{"compound": "Na3PO4", "space_group": "I-42m", "method": "r2SCAN", "volume per atom [Å³/atom]": 13}
{"compound": "NbSSe", "system": "two-dimensional structure", "method": "r2SCAN+rVV10", "D(E) averaged from about 0.2 eV below to about 0.2 eV above E_F [states/eV per atom]": 0.948}
{"compound": "ordered Si₀.₅Ge₀.₅", "space_group": "Pmma", "system": "-1.2% isotropic strain within the (100) plane", "method": "GFN1-xTB (tight binding)", "lowest optical-branch frequency at the BZ center (negative for an imaginary mode) [cm-1]": 78.08}
{"compound": "CuAu-ordered GaSb₀.₅As₀.₅", "system": "+0.8% isotropic strain within the (110) plane", "method": "PBE", "a-axis lattice constant [Å]": 4.241, "c-axis length [Å]": 6.039, "density [g/cc]": 5.139, "average nearest-neighbor distance ⟨d_NN⟩ [Å]": 2.576, "smallest first-neighbour distance of antimony [Å]": 2.660, "largest Sb–ligand distance in the first coordination shell [Å]": 2.660}
{"compound": "K₃MnF₅", "space_group": "P4/mbm", "method": "PBE+U", "volume per atom [Å³/atom]": 19}
{"compound": "ordered In₀.₂₅Al₀.₇₅P₀.₅As₀.₅", "space_group": "Pm", "system": "+2.4% isotropic strain within the (001) plane", "method": "PBE", "electron effective mass m* [m_e]": 0.14}
{"compound": "BaMg₂P₂", "space_group": "P3̄m1", "system": "(0001) plane strained biaxially by +2.25%, remaining dimensions unchanged", "method": "GW (G0W0@PBEsol)", "calculated energy band gap [eV]": 1.8}
{"compound": "CdMnSe2", "space_group": "Cm", "system": "+2.25% uniaxial strain along [001], other dimensions held", "method": "r2SCAN", "electron effective mass m* [m_e]": 0.18}
{"compound": "Cu2Se", "space_group": "F-43m", "method": "PBEsol", "remark": "doubtful", "D(E) averaged from about 0.2 eV below to about 0.2 eV above E_F [states/eV per atom]": 0.138}
{"compound": "Li₂NbBiO₆", "space_group": "R3", "method": "PBE", "volume per atom [Å³/atom]": 13}
{"compound": "MoC2", "space_group": "P63/mmc", "method": "vdW-DF", "D(E) averaged from about 0.4 eV below to about 0.4 eV above E_F [states/eV per atom]": 0.233}
{"compound": "lithium niobite (LiNbO₂)", "system": "(0001) plane strained biaxially by +1%, remaining dimensions unchanged", "method": "PBE", "remark": "without LO-TO splitting", "highest phonon wavenumber at q = 0 (without LO–TO splitting) [cm-1]": 672}
{"compound": "β-Si₃N₄", "space_group": "P6₃/m", "system": "[0001] axis strained uniaxially by +0.75%", "method": "GFN1-xTB (tight binding)", "volume per atom [Å³/atom]": 11, "experiment": "unstrained Si3N4 (P63/m): volume 10.39 Å³/atom (200 K, diffraction)"}
{"compound": "Cd3Se2Te", "space_group": "I4/mmm", "method": "PBEsol", "remark": "without LO-TO splitting", "highest phonon wavenumber at q = 0 (without LO–TO splitting) [cm-1]": 145}
{"compound": "Sc₂SnO₅", "space_group": "Pnma", "method": "PBEsol", "harmonic average of the effective mass of holes over crystal directions [m_e]": 4.325}
{"compound": "rock-salt TiN", "method": "LDA", "D(E) averaged from about 0.2 eV below to about 0.2 eV above E_F [states/eV per atom]": 0.422, "⟨v_F⟩ [10⁵ m/s]": 7.053}
{"compound": "ordered KCl₀.₅Br₀.₅", "space_group": "R3̄m", "method": "SevenNet-l3i5+D3(BJ) (machine-learned potential)", "volume per atom [Å³/atom]": 33}
{"compound": "ordered Mg₀.₅Cd₀.₂₅Zn₀.₂₅O", "space_group": "Pm", "system": "-1% isotropic strain within the (001) plane", "method": "SevenNet-l3i5 (machine-learned potential)", "E(ε) − E(0) [meV per atom]": 1.207, "average in-plane stress (σ_xx + σ_yy)/2 (tensile > 0) [GPa]": -1.439}
{"compound": "Sr₂HfNbO₆", "space_group": "P4/mmm", "system": "[001] axis strained uniaxially by +0.75%", "method": "PBE", "average lateral strain [%]": -0.145}
{"compound": "LiMg2Sn", "space_group": "Cm", "system": "+3% shear strain between [100] and [010]", "method": "PBE", "D(E) averaged from about 0.2 eV below to about 0.2 eV above E_F [states/eV per atom]": 0.330, "⟨v_F⟩ [10⁵ m/s]": 8.963}
{"compound": "ScYN₂", "space_group": "I4₁/amd", "method": "LDA (VWN)", "calculated energy band gap [eV]": 0.0}
{"compound": "TiMoCN", "space_group": "P3m1", "system": "[0001] axis strained uniaxially by +0.5%", "method": "PBEsol", "D(E) averaged from about 0.2 eV below to about 0.2 eV above E_F [states/eV per atom]": 0.885, "⟨v_F⟩ [10⁵ m/s]": 2.605, "E(ε) − E(0) [meV per atom]": 0.325, "applied uniaxial stress (σ > 0 for tension) [GPa]": 2.002}
{"compound": "ordered Mg₀.₅Zn₀.₅O", "space_group": "P3m1", "method": "SCAN", "calculated lowest direct bandgap [eV]": 2.147, "experiment": "Mg0.5Zn0.5O (alloy, P63mc): band gap 4.5 eV (film)"}
{"compound": "HfZr3O8", "space_group": "P-42m", "method": "r2SCAN+D3(BJ)", "ε_s": 56}
{"compound": "NbC", "space_group": "P-6m2", "system": "on the lattice of NbN", "method": "PBEsol", "D(E) averaged from about 0.2 eV below to about 0.2 eV above E_F [states/eV per atom]": 0.740, "⟨v_F⟩ [10⁵ m/s]": 4.015}
{"compound": "ordered InSe₀.₇₅S₀.₂₅", "space_group": "P6̄m2", "method": "optB88-vdW", "remark": "doubtful: it includes the strain energy of another functional's geometry", "heat of formation [eV atom⁻¹]": -0.5}
{"compound": "ordered Mg₀.₂₅Zn₀.₇₅O", "space_group": "P3m1", "method": "r2SCAN", "a-axis lattice constant [Å]": 3.252, "c-axis length [Å]": 10.36, "density [g/cc]": 4.978, "average nearest-neighbor distance ⟨d_NN⟩ [Å]": 1.973}
{"compound": "YSc₂InN₄", "space_group": "I4̄m2", "system": "[001] axis strained uniaxially by -1%", "method": "PBEsol", "E(ε) − E(0) [meV per atom]": 1.202, "applied uniaxial stress (σ > 0 for tension) [GPa]": -3.034}
{"compound": "Nb", "space_group": "Im3̄m", "method": "PW91", "elastic tensor component C44 [GPa]": 11.93, "experiment": "C44 28 GPa (bcc, single crystal, ultrasonic)"}
{"compound": "MgMn₆Ga₃As₃", "space_group": "P6̄m2", "system": "+1.6% isotropic strain within the (0001) plane", "method": "PBE", "strain perpendicular to the (0001) plane [%]": -0.652}
{"compound": "HfTaC₂", "space_group": "R3̄m", "method": "LDA", "D(E_F) [states/eV per atom]": 0.284, "⟨v_F⟩ [10⁵ m/s]": 7.956}
{"compound": "ordered In₀.₇₅Ga₀.₂₅N", "space_group": "Amm2", "method": "PET-OMat-S (machine-learned potential)", "K_0 [GPa]": 126}